Q: What does r2SCAN give for a (100)-oriented Mo$_8$W surface (I4/mmm) (9.4-Å-thick slab)?
A: The electronic density of states near the Fermi level (within about 0.2 eV) is 0.916 states/eV per atom.

Task: estimate the PBEsol result for LaZr8 (I4/mmm).
Answer: electronic density of states near the Fermi level (within about 0.4 eV) 1.364 states/eV per atom

Q: What does HSE06 give for AlCa$_2$GeAs (P2$_1$/m)?
A: The cell parameter a is 6.623 Å, the cell length b is 4.277 Å, the lattice constant c is 8.752 Å, the D$_{calc}$ is 3.419 g cm⁻³, the mean distance to the closest neighbouring atom is 2.696 Å and the conventional unit-cell parameter β is 93.64 °.

Q: What does SOGGA11 give for titanium incorporated on the chromium sublattice in Al$_2$GaCr (I4/mmm) (1 out of 8) (remark: doubtful)?
A: The total magnetization of the cell is 1.363 Bohr magnetons.

Task: estimate the r2SCAN0 result for Ga$_7$AlC$_6$ (Pm).
Answer: calculated band-gap energy 2.15 eV

Q: What does r2SCAN+rVV10 give for aluminum incorporated on the tantalum sublattice in TaBiBa$_2$O$_6$ (R-3) (1 out of 4)?
A: The calculated largest spacing between adjacent energy levels near the Fermi level is 1.673 eV and the calculated ε(lowest unoccupied) − ε(highest occupied) is 0.285 eV.
Measurements on TaBiBa2O6 (R-3) find a band gap of 3.2 eV (film, 40 nm, optical absorption).

Q: What does PBEsol give for a (101)-oriented Ni$_8$Pt surface (I4/mmm) (12.8-Å-thick slab)?
A: The net magnetization is 0.64 μB/atom.

Task: estimate the r2SCAN result for a neutral germanium vacancy (site 10 of 13) in SnGe$_{13}$C$_2$ (Cm) (48 atoms per supercell, pure elements as reference).
Answer: defect formation energy -1.02 eV

Q: What does r2SCAN+SOC give for the (001) surface of EuMoO4 (I41/a) (5.8 Å film) (remark: doubtful: it includes the strain energy of another functional's geometry)?
A: The γ$_{surf}$ is 0.59 J/m².

Task: estimate the HISS+SOC result for a (010)-oriented InLiF$_3$ surface (P-1) (9.5-Å-thick slab) (remark: doubtful: it includes the strain energy of another functional's geometry).
Answer: γ$_{surf}$ 1.13 J/m²

Task: estimate the MEAM (force field) result for Cu$_8$Pt (I4/mmm).
Answer: incompressibility 149 GPa

Q: What does MS-B86bl give for AlAu$_2$Pd$_3$ (C2/m)?
A: The electronic density of states near the Fermi level (within about 0.4 eV) is 0.303 states/eV per atom.

Task: estimate the r2SCAN+D3(BJ)-ATM result for an isolated sheet of MoMgF$_6$ (C2/m) (1 monolayer).
Answer: cleavage energy E$_{cl}$ 0.25 J/m²

Q: What does LDA give for a (010)-oriented Zr$_3$ScY$_2$N$_6$ surface (C2/m) (9.8-Å-thick slab)?
A: The WF is 2.85 eV.

Task: estimate the PBEsol+D3 result for an isolated sheet of BiSbSeTe$_2$ (R-3m) (2 monolayers).
Answer: electron band mass 0.08 m0

Task: estimate the r2SCAN+D3(BJ) result for the (11-20) surface of In2Ga2P3As (P3m1) (10.1 Å film).
Answer: calculated band-gap energy 1.59 eV